Simulation summary

CNSeI (Pnma) | r2SCAN meta-GGA | volume: 28.3 Å³/atom
Cs₃TlSn₄ (Ama2) | DFT (PBE) | volume: 50.1 Å³/atom
CoSbO₄ (P2₁2₁2) | r²SCAN+U | volume: 10.7 Å³/atom
Si2Te3 (C2/m) | r²SCAN+rVV10 | volume: 34.4 Å³/atom
Mn9Ga7Ge4 (P4mm) | r2SCAN meta-GGA | volume: 15.1 Å³/atom
Na2AgP (Cmcm) | HSEsol | volume: 21.2 Å³/atom
calcium zirconium borate (CaZr(BO₃)₂) (R3̄c) | r2SCAN meta-GGA | volume: 11.4 Å³/atom
LiMgMn₂Te₄ (I4̄) | r²SCANh | volume: 31.8 Å³/atom
MoCr₂C₂ (Pnma) | DFT (PBE) | volume: 9.5 Å³/atom
Nd₂SnS₅ (Pbam) | DFT (PBE) | volume: 22.4 Å³/atom [measured: volume = 21.40 Å³/atom (293 K, diffraction)]
CsC2N3 (R3) | r2SCAN meta-GGA | volume: 15.6 Å³/atom
Mn₃Co₆Sn₂As (I4/mmm) | r2SCAN meta-GGA | volume: 12.7 Å³/atom